Calculated properties

Formula & Space group & Case & expt. & Method & Remark & Result \\
\hline
hexagonal YAlO3 & P63/mmc & - & - & DFT-LDA & doubtful: it includes the strain energy of another functional's geometry & energy per atom referenced to the Pm$\bar{3}$m structure 8.33 meV atom⁻¹ \\
Mg$_{3}$H$_{4}$O$_{5}$ & P$\bar{3}$m1 & - & - & PBEsol+D3 & - & bulk modulus 82 GPa \\
SnHfO$_{4}$ & P4/mmm & - & - & DFT (PBEsol) & - & density 9.262 g/cc; average nearest-neighbor distance 2.187 Å; a 3.578 Å; lattice constant c 5.059 Å; Sn-site bond length averaged over the 8 nearest neighbours 2.197 Å \\
ordered AgCl$_{0.25}$I$_{0.75}$ & P3m1 & shear strain of +4.5% between the [1$\bar{1}$00] and [0001] directions & - & PET-MAD-S 1.6+D3(BJ) (machine-learned potential) & - & E(ε) − E(0) -0.160 meV atom⁻¹; σ$_{shear}$ 0.057 GPa \\
CoNi3Si4 & R3 & +6.75% shear strain between [0001] and [11-20] & - & DFT (PBE) & - & density of electronic states g(E) within roughly 0.2 eV on either side of the Fermi level 0.325 states/eV per atom; E(ε) − E(0) 11.90 meV atom⁻¹; σ$_{shear}$ 4.792 GPa \\
TiLaAsO$_{6}$ & P312 & - & - & SevenNet-l3i5 (machine-learned potential) & - & ΔH$_{f}$ -2.54 eV atom⁻¹ \\
FeNi2 & I4/mmm & - & - & DFT (PBE) & - & density of electronic states g(E) within roughly 0.2 eV on either side of the Fermi level 0.808 states/eV per atom; mean Fermi speed 3.672 10⁵ m/s; spin polarization around the Fermi energy -52.04 %; maximum local spin moment 2.556 Bohr magnetons \\
ordered SnS$_{1.5}$Se$_{0.5}$ & Ima2 & (001) in-plane biaxial strain of +0.5% & - & HSE06@PBE & - & computed lowest direct bandgap 1.530 eV \\
fluorite TiO2 & Fm-3m & - & TiO2 (P42/mnm): volume 10.39 Å³/atom (diffraction) & DFT (PBE) & - & V/N 9.4 Å3/atom \\
rutile tin dioxide & - & - & electron mass 0.3 m_e (density-of-states) & DFT-LDA & - & CBM effective mass 0.21 m0 \\
Ba$_{2}$Sb & I4/mmm & shear strain of +5.4% between the [110] and [001] directions & - & WC & - & computed band-gap energy 0.00 eV \\
ordered CdSe$_{0.5}$Te$_{0.5}$ & R3m & - & - & DFT (PBEsol) & - & density 5.747 g/cc; average nearest-neighbor distance 2.681 Å; a 4.451 Å; Cd-site bond length averaged over the 4 nearest neighbours 2.727 Å \\
V$_{2}$LiO$_{4}$ & P2$_{1}$/m & uniaxial strain ε = -3% along [001] & unstrained V2LiO4 (Fd-3m): volume 10.00 Å³/atom (295 K, diffraction) & DFT (PBE) & - & V/N 10.8 Å3/atom \\
ordered GaTe$_{0.5}$Se$_{0.5}$ & P$\bar{3}$m1 & uniaxial strain ε = -1.2% along [0001] & - & r2SCAN+D4 & - & V/N 27.4 Å3/atom \\
Al & Fm-3m & - & bulk modulus 76 GPa (polycrystal, average value) & DFT (PBEsol) & - & bulk modulus 83 GPa \\
SnSi$_{2}$C$_{3}$ & Imm2 & - & - & rev-vdW-DF2 & - & ΔH$_{f}$ 0.57 eV atom⁻¹ \\
magnesium telluride & F$\bar{4}$3m & - & MgTe (P63mc): volume 32.42 Å³/atom (diffraction) & PET-OMAD-S (machine-learned potential) & - & V/N 33.3 Å3/atom \\
zinc ferrite & I4$_{1}$/amd & keeping the CdFe$_{2}$O$_{4}$ lattice & - & DFT (PBEsol) & - & magnetic moment 0.00 Bohr magnetons per atom \\
ordered Sn$_{0.125}$Si$_{0.375}$Ge$_{0.5}$ & Pm & - & - & GFN1-xTB (tight binding) & - & energy measured from that of the Cm ordering with an unlike-pair fraction of 42% -4.216 meV atom⁻¹ \\
karrooite (magnesium dititanate) & - & (100) in-plane biaxial strain of +1% & - & SCAN & doubtful & CBM effective mass 1.95 m0 \\
NbSi$_{3}$C$_{2}$Ge$_{2}$ & Amm2 & - & - & GFN1-xTB (tight binding) & doubtful: it relaxed to a cell whose proportions differ from the given one's by over 8% & density of electronic states g(E) within roughly 0.2 eV on either side of the Fermi level 1.008 states/eV per atom \\
ordered Ga$_{0.75}$Al$_{0.25}$N & P3m1 & (0001) in-plane biaxial strain of -0.5% & - & GLLB-SC & - & hole conductivity effective mass (directional harmonic mean) 0.651 m0 \\
calcium metaniobate & P4$_{2}$/mnm & - & - & r2SCAN meta-GGA & - & computed band-gap energy 2.40 eV \\
cubic CsO$_{4}$Cl & - & +3.6% equibiaxial strain in (111), other strain components zero & - & HSE06@PBE & - & computed band-gap energy 7.02 eV \\